La2ScFeO6 [P4/mmm], at 6 GPa | LDA | magnetic moment: 0.22 Bohr magnetons per atom
Ni₆CoPt [P4/mmm, #123] | GGA-PBEsol | calculated density: 11.40 g/cm3 | mean nearest-neighbour distance: 2.454 angstrom | lattice parameter a: 3.542 angstrom | lattice constant c: 7.037 angstrom | average Pt-site bond length (12 nearest neighbors): 2.540 angstrom
ordered SrHf₀.₅Ti₀.₅O₃ [P4/mmm, #123], external pressure of 12 GPa | GGA-PBE (remark: doubtful) | direction-averaged hole mass mh (harmonic mean): 1.165 mₑ
Al2O3 [Cmc21] | HSE | calculated band-gap energy: 6.00 eV; vs measured: Al2O3 (R-3c): band gap 8.8 eV
Sn₃CdO₄ [Cm, #8], in the CdZn₃O₄ lattice | GGA-PBE | mean nearest-neighbour distance: 2.060 angstrom | average Sn-site bond length (4 nearest neighbors): 2.176 angstrom
ordered Cd₀.₅Zn₀.₅O [P4mm, #99], in the SnZnO₂ lattice | rev-vdW-DF2 | average DOS within approximately ±0.2 eV of the Fermi level: 0.204 states/eV per atom | ⟨vF⟩: 4.725 10⁵ m/s
ordered PbGe₂.₅Si₂.₅ [Pm, #6] | GGA-PBE (remark: doubtful: it includes the strain energy of another functional's geometry) | enthalpy of formation: 0.21 eV/atom
magnesium orthosilicate (Mg₂SiO₄) [P3̄m1, #164], +1% axial strain in the [0001] direction | GGA-PBEsol | conduction-band effective mass: 0.40 mₑ
Al₂GaSc₃N₆ [Cm, #8] | GGA-PBEsol | conduction-band effective mass: 0.28 mₑ
ordered GeS₀.₂₅Se₀.₅Te₀.₂₅ [Pm, #6] | rev-vdW-DF2 (remark: doubtful) | conduction-band effective mass: 0.21 mₑ
spinel CdAl2S4 [Fd-3m] | PBEsol+D3 | average volume per atom: 18.8 A^3/atom; vs measured: CdAl2S4 (I-4): volume 22.82 Å³/atom (diffraction)
OsZr [Pm-3m] | revPBE | average DOS within approximately ±0.2 eV of the Fermi level: 0.195 states/eV per atom | ⟨vF⟩: 9.060 10⁵ m/s
CsRbMnHgF6 [P4/nmm] | GGA-PBEsol | calculated density: 5.042 g/cm3 | mean nearest-neighbour distance: 2.196 angstrom | lattice parameter a: 6.439 angstrom | lattice constant c: 9.339 angstrom
ordered CuIn₀.₅Ga₀.₅O₂ [C2/m, #12] | AM05+U | conduction-band effective mass: 0.37 mₑ
L12 Cu₃Pd [Pm3̄m, #221], (001) plane strained biaxially by +1% | GGA-PBEsol | calculated density: 10.03 g/cm3 | mean nearest-neighbour distance: 2.581 angstrom | minimum first-shell distance around Pd: 2.581 angstrom | maximum distance from Pd to its first-shell neighbors: 2.611 angstrom | relative change in the (001) interplanar spacing: -1.373 %
ordered Sn₀.₂Si₀.₈C [P3m1, #156] | MACE-MPA-0 (machine-learned potential) (remark: without LO-TO splitting) | highest Γ-point phonon frequency: 826 cm^-1
CuAg₃I₄ [P4̄3m, #215] | GFN1-xTB (tight binding) | average volume per atom: 34.3 A^3/atom
zinc silicon nitride (ZnSiN₂) [P3m1, #156], (0001) plane strained biaxially by +1.2% | LDA | E_strained − E_unstrained: 3.764 meV per atom | mean in-plane stress (negative in compression): 4.861 GPa
Bi₂Mg₂Ca [P3̄m1, #164], -4.5% axial strain in the [112̄0] direction | WC | E_strained − E_unstrained: 11.72 meV per atom | σ_uniaxial (tensile > 0): -2.765 GPa
Ta₂ScYO₈ [P2, #3], (001) plane strained biaxially by +1% | GGA-PBEsol (remark: doubtful) | direction-averaged hole mass mh (harmonic mean): 2.788 mₑ
Li2CdSiSe4 [I-4], -1.2% biaxial strain in the (001) plane | GGA-PBEsol (remark: doubtful) | direction-averaged hole mass mh (harmonic mean): 1.115 mₑ
GaB5P6 [Cm], +0.75% biaxial strain in the (001) plane | GFN1-xTB (tight binding) | average volume per atom: 13.8 A^3/atom
KLiTaNbO6 [C2], on the lattice of LiAgTaNbO6 | GGA-PBE | direction-averaged hole mass mh (harmonic mean): 1.832 mₑ
Au₅HI₄ [I4/mmm, #139] | r²SCAN+D3(BJ) (remark: without LO-TO splitting) | highest Γ-point phonon frequency: 147 cm^-1
Pt₂MoNb [Pm, #6], (001) plane strained biaxially by +1% | MACE-MPA-0 (machine-learned potential) | E_strained − E_unstrained: 3.087 meV per atom | mean in-plane stress (negative in compression): 3.051 GPa
Fe₃Mo₅Zr₄ [C2/m, #12], +1% axial strain in the [010] direction | PET-OMat-S (machine-learned potential) | average volume per atom: 16.7 A^3/atom
ZrHfCN [R3m, #160], (0001) plane strained biaxially by -2.4%, remaining dimensions unchanged | GGA-PBE | average DOS within approximately ±0.2 eV of the Fermi level: 0.231 states/eV per atom | ⟨vF⟩: 8.798 10⁵ m/s
CoNi3 [R-3m] | r²SCAN | average DOS within approximately ±0.2 eV of the Fermi level: 1.046 states/eV per atom | ⟨vF⟩: 3.492 10⁵ m/s | electron spin polarization in an energy window around EF: -73.74 % | max. atomic spin moment ms: 1.893 Bohr magnetons; vs measured: CoNi3 (alloy, Fm-3m): ordered moment 1.9 μB (for Co, neutron diffuse scattering)
Al₃Co [Pm3̄m, #221], +2.4% uniaxial deformation along [111], cell otherwise fixed | SCAN | calculated band-gap energy: 0.00 eV
W₂CSi [R3̄m, #166], external pressure of 4.5 GPa | WC | average DOS within approximately ±0.2 eV of the Fermi level: 0.532 states/eV per atom | ⟨vF⟩: 5.117 10⁵ m/s
Fe₂BiAlO₆ [R3, #146], -0.75% axial strain in the [0001] direction | SCAN | conduction-band effective mass: 1.70 mₑ
CdSc2O4 [Fd-3m] | LDA (remark: doubtful) | direction-averaged hole mass mh (harmonic mean): 0.866 mₑ